Simulation summary

compound, space group, case, functional, result, lab value
In4MgPt4, "R-3m, #166", -, DFT-r2SCAN, share of sunlight that a flat surface absorbs 31 %; plasmonic quality −ε1/ε2 at 633 nm 1.07; reflectance at 633 nm 71 %; transmittance of daylight through a film 10 nm thick 38 %, -
CdSnSBr2, Cmcm, -, DFT-HSE06, calculated band gap 2.98 eV, CdSnSBr2 (orthorhombic): band gap 2.72 eV
BiNaPbSe3, "Pm, #6", -, DFT-HSE06, calculated band gap 0.66 eV, -
TcBe3, Pm-3m, -, DFT-PBE, volume 9.6 Å³ per atom, -
AgCdSe2Tl, "R3m, #160", -, r²SCAN+rVV10, calculated band gap 0.68 eV, -
BBeLi7, "P-6m2, #187", -, DFT-r2SCAN, density 0.71 g/cm³; energy above competing phases 166 meV/atom; cohesive energy 2.23 eV/atom; states at Fermi level 0.33 per eV per atom, -
lutetium iodide, "R-3, #148", -, "derived from a calculation of effective masses (r²SCAN on HSE06+D3's structure, without spin-orbit coupling)", ratio of the heavier carrier's mean mass to the lighter one's in r2SCAN 1.30, -
Pb2Si2PoO8, R-3m, -, r²SCAN+rVV10, "lowest optical vibration at Γ -119 cm⁻¹; highest vibration at Γ, with the longitudinal shift 1095 cm⁻¹", -
ThTc2Ge2, I4/mmm, -, DFT-r2SCAN, volume 18.7 Å³ per atom, -
BiNaSe2, "R-3m, #166", carriers: holes, "full matrix elements in PBEsol, on HSE06's bands", hole mobility from full matrix elements 10 cm²/(V s), -
CN4Na2O, "R3m, #160", -, DFT-r2SCAN, "highest vibration at Γ, without the longitudinal shift 2320 cm⁻¹", -
Hg2P2Se6, R-3, -, HSE06+D3, density 6.50 g/cm³, "Hg2P2Se6 (monoclinic, C2/c): density 6.15 g/cm³ (calculated from X-ray cell)"
LaRuSi, "P4/nmm, #129", -, DFT-r2SCAN, magnetic moment 0.00 μB per atom, -
rock salt thorium monoselenide, -, -, r²SCAN+rVV10, density 9.95 g/cm³; energy above competing phases -68 meV/atom; cohesive energy 6.27 eV/atom; states at Fermi level 0.71 per eV per atom, "density 10.18 g/cm³ (NaCl type, X-ray density, X-ray diffraction)"
Br3Li2Na, "Cmc21, #36", -, DFT-r2SCAN, formation energy -1.73 eV per atom, -
O4Ra2Ti, "Cmcm, #63", -, r²SCAN+rVV10, density 8.22 g/cm³; energy above competing phases 29 meV/atom; cohesive energy 6.03 eV/atom, -
SnZr, "F-43m, #216", -, "r²SCAN+rVV10 with independent particles and G0W0's gap, at long wavelengths", long-wave birefringence by independent particles 0.000; long-wave refractive index by independent particles 4.42, -
Cl4ISc, "C2/m, #12", -, r²SCAN+rVV10, calculated band gap 0.87 eV, -
LiAg2CoF6, I4/m, no spin, r²SCAN+U, formation energy -1.99 eV per atom, -
ThTiBr4Cl4, I-4, -, r²SCAN+rVV10, volume 31.1 Å³ per atom, -
Cl2PbTe2Tl, "P21/m, #11", -, r²SCAN+rVV10, density 6.87 g/cm³; energy above competing phases 30 meV/atom; cohesive energy 3.01 eV/atom; states at Fermi level 0.13 per eV per atom, -
CaO2Sr, "R-3m, #166", -, DFT-HSE06, volume 15.4 Å³ per atom, -
gallium phosphide, -, -, r²SCAN with independent particles and r²SCAN's gap, electronic permittivity by independent particles 9.54; spread of the onset of absorption between polarisations 0.00 eV, electronic permittivity 9 (cubic)
BaHBr, P4/nmm, -, r²SCAN+rVV10, "highest vibration at Γ, without the longitudinal shift 873 cm⁻¹; frequency of the strongest infrared line 730 cm⁻¹; share of the strongest infrared line in the strength of all 68 %; strength of the strongest infrared line 2383 km/mol per formula unit; strength per volume of all the infrared lines 46.81 km/mol per Å³", -
Ga2InY, "P4/mmm, #123", -, DFT-r2SCAN, calculated band gap 0.00 eV, -
PbCl2-type barium bromide chloride, "Pnma, #62", temperature: 300, "Boltzmann equation in PET-MAD, on a structure that the potential relaxed and DFT didn't", "mean lattice thermal conductivity at 300 K by the Boltzmann equation in a learned potential 1.10 W/(m K); lattice thermal conductivity in its best direction at 300 K by the Boltzmann equation in a learned potential 1.17 W/(m K); lattice thermal conductivity in its worst direction at 300 K by the Boltzmann equation in a learned potential 1.00 W/(m K); ratio of the best direction's lattice thermal conductivity to the worst's at 300 K by the Boltzmann equation in a learned potential 1.16; mean lattice thermal conductivity with one isotope of each element at 300 K by the Boltzmann equation in a learned potential 1.11 W/(m K); mean width of the phonons, as a share of their frequency, at 300 K by the Boltzmann equation in a learned potential 3.2 %", -
IrScTe6, "R-3, #148", -, DFT-r2SCAN, calculated least direct gap 0.46 eV, -
AsCs2P2, "Fmmm, #69", -, DFT-r2SCAN, magnetic moment 0.00 μB per atom, -
Y2Ti2O7, P21, -, DFT-HSE06, calculated band gap 4.74 eV, -
As2Cl9Cs3, "P-3m1, #164", -, r²SCAN+rVV10, formation energy -1.61 eV per atom, -
potassium calcium iodide, "R3c, #161", -, G0W0 with spin-orbit coupling, calculated band gap 6.27 eV, -
Co2FeSi, Fm-3m, -, DFT-r2SCAN, formation energy -0.42 eV per atom, "formation enthalpy -154 kJ/mol (powder, 298 K, high-temperature direct synthesis calorimetry)"